DFT results

We ran DFT (PBEsol) on CaSrTi2O6 (space group P4mm) and found that its ρ is 4.547 g/cm³, its avg. NN distance rNN is 2.031 Å, its length of lattice vector a is 3.861 Å, its c is 7.825 Å and its average distance from the Ca site to its 12 nearest neighbors is 2.730 Å.

We ran DFT (PBEsol) on Ba2CdO3 (space group C2/c) and found that its ρ is 6.414 g/cm³, its avg. NN distance rNN is 2.297 Å, its length of lattice vector a is 6.109 Å, its length of lattice vector b is 11.67 Å, its c is 12.68 Å and its lattice parameter β (conventional cell) is 94.23 degrees.

We ran DFT (PBE) on epsilon-FeSi and found that its ρ is 6.335 g/cm³, its avg. NN distance rNN is 2.275 Å, its length of lattice vector a is 4.448 Å and its average distance from the Fe site to its 13 nearest neighbors is 2.544 Å. As measured, it has a density of 6.1 g/cm³ (cubic, 298 K) and a = 4.483 Å (B20).

We ran DFT (r2SCAN) on AlIrBi2O6 (space group No. 123) and found that its ρ is 10.46 g/cm³, its avg. NN distance rNN is 2.064 Å, its length of lattice vector a is 5.460 Å, its c is 3.903 Å and its average distance from the Ir site to its 6 nearest neighbors is 1.981 Å.

We ran DFT (PBE) on SnFeNa (space group No. 194) (remark: not the ground state) and found that its ρ is 5.597 g/cm³, its avg. NN distance rNN is 2.826 Å, its length of lattice vector a is 4.840 Å, its c is 5.778 Å and its average distance from the Fe site to its 3 nearest neighbors is 2.794 Å.

We ran DFT (PBEsol) on CdHgZn2Se4 (space group P3m1) (P3m1 order with 30% unlike pairs) and found that its ρ is 6.203 g/cm³, its avg. NN distance rNN is 2.507 Å, its length of lattice vector a is 4.136 Å and its c is 27.45 Å.

We ran PBE+D3(BJ) on Se (space group Pbam) and found that its ρ is 5.975 g/cm³, its avg. NN distance rNN is 2.616 Å, its length of lattice vector a is 3.979 Å, its length of lattice vector b is 7.951 Å, its c is 2.774 Å and its shortest Se nearest-neighbor distance is 2.616 Å. Experimentally, Se (phase not stated) has a density of 4.8 g/cm³ (given as specific gravity).

When FeSnH2 (space group No. 65) is calculated with DFT (PBEsol), the ρ is 7.324 g/cm³, the length of lattice vector a is 6.261 Å and the average distance from the Sn site to its 7 nearest neighbors is 2.321 Å.

When Al4Sb3As (space group No. 156) is calculated with DFT (PBE), the ρ is 3.988 g/cm³, the avg. NN distance rNN is 2.615 Å, the length of lattice vector a is 4.309 Å, the c is 14.19 Å and the average distance from the Al site to its 4 nearest neighbors is 2.647 Å.

We ran DFT (PBEsol) on InGaAl2Se6 (space group Pm) and found that its ρ is 4.589 g/cm³, its avg. NN distance rNN is 2.398 Å, its length of lattice vector a is 6.122 Å, its length of lattice vector b is 3.831 Å, its c is 10.99 Å and its lattice parameter β (conventional cell) is 90.18 degrees.

We ran rev-vdW-DF2 on MgO (space group P4/mmm) and found that its ρ is 2.084 g/cm³, its avg. NN distance rNN is 1.992 Å, its length of lattice vector a is 2.817 Å, its c is 4.045 Å and its average distance from the Mg site to its 4 nearest neighbors is 1.992 Å. Measurements on MgO (periclase, cubic, Fm-3m) find a density of 3.6 g/cm³.

We ran DFT (PBEsol) on Ru3LaSi2 (space group No. 191) and found that its ρ is 8.448 g/cm³, its avg. NN distance rNN is 2.555 Å, its length of lattice vector a is 5.611 Å, its c is 3.592 Å and its average distance from the La site to its 20 nearest neighbors is 3.330 Å. Measurements on it find a = 5.676, c = 3.558 Å (powder XRD at room temperature).

When GaInSc2N4 (space group No. 10) is calculated with DFT (PBEsol), the ρ is 6.178 g/cm³, the avg. NN distance rNN is 2.209 Å, the length of lattice vector a is 5.373 Å, the length of lattice vector b is 3.187 Å, the c is 5.514 Å and the lattice parameter β (conventional cell) is 109.8 degrees.

When YbNiSb (space group F-43m) (+2.4% biaxial strain in the (001) plane) is calculated with DFT (PBEsol), the ρ is 9.203 g/cm³, the avg. NN distance rNN is 2.747 Å, the minimum first-shell distance around Ni is 2.747 Å and the longest Ni bond length in the first coordination shell is 2.747 Å.

When ScYN2 (space group P4/mmm) is calculated with DFT (PBEsol), the ρ is 5.232 g/cm³, the avg. NN distance rNN is 2.337 Å, the length of lattice vector a is 3.315 Å, the c is 4.675 Å and the average distance from the Y site to its 6 nearest neighbors is 2.342 Å.

When filled skutterudite Fe4NaSb12 (under biaxial strain of +3% in the (001) plane) is calculated with DFT (PBE), the ρ is 6.939 g/cm³, the avg. NN distance rNN is 2.636 Å, the minimum first-shell distance around Sb is 2.554 Å, the longest Sb bond length in the first coordination shell is 2.627 Å and the out-of-plane strain ε⊥ for the (001) orientation is -1.205 %.

We ran DFT (PBE) on CuCo (space group No. 164) and found that its ρ is 8.906 g/cm³, its avg. NN distance rNN is 2.466 Å, its length of lattice vector a is 2.515 Å and its c is 16.67 Å.

When Pb2SbF (space group P4/mmm) is calculated with DFT (PBEsol), the ρ is 8.582 g/cm³, the avg. NN distance rNN is 2.713 Å, the length of lattice vector a is 5.042 Å, the c is 4.225 Å and the average distance from the Pb site to its 2 nearest neighbors is 2.521 Å.

When WHfC2 (space group No. 166) is calculated with DFT (LDA), the ρ is 14.76 g/cm³, the avg. NN distance rNN is 2.196 Å, the length of lattice vector a is 3.129 Å, the c is 15.38 Å and the average distance from the Hf site to its 6 nearest neighbors is 2.254 Å.

When PbGe2Se3 (space group No. 164) is calculated with DFT (PBE), the ρ is 6.521 g/cm³, the avg. NN distance rNN is 2.889 Å, the length of lattice vector a is 4.118 Å, the c is 10.22 Å and the average distance from the Se site to its 6 nearest neighbors is 2.928 Å.

We ran DFT (PBEsol) on Cd2MgTe3 (space group No. 44) and found that its ρ is 5.154 g/cm³, its avg. NN distance rNN is 2.794 Å, its length of lattice vector a is 4.587 Å, its length of lattice vector b is 13.73 Å, its c is 6.464 Å and its average distance from the Te site to its 4 nearest neighbors is 2.804 Å.

We ran DFT (LDA) on SiGe (space group No. 44) and found that its ρ is 4.003 g/cm³, its avg. NN distance rNN is 2.373 Å, its length of lattice vector a is 3.900 Å, its length of lattice vector b is 3.903 Å, its c is 16.47 Å and its average distance from the Ge site to its 4 nearest neighbors is 2.396 Å.

When Zn3Sb2 (space group No. 224) is calculated with DFT (r2SCAN), the ρ is 5.896 g/cm³, the avg. NN distance rNN is 2.719 Å, the length of lattice vector a is 6.280 Å and the average distance from the Zn site to its 4 nearest neighbors is 2.719 Å. Experimentally, Zn3Sb2 (phase not stated) has a density of 6.3 g/cm³.

We ran DFT (PBEsol) on Ba2AlNbO6 (space group Fm-3m) and found that its ρ is 6.461 g/cm³, its avg. NN distance rNN is 2.144 Å, its length of lattice vector a is 7.960 Å and its average distance from the Al site to its 6 nearest neighbors is 1.972 Å.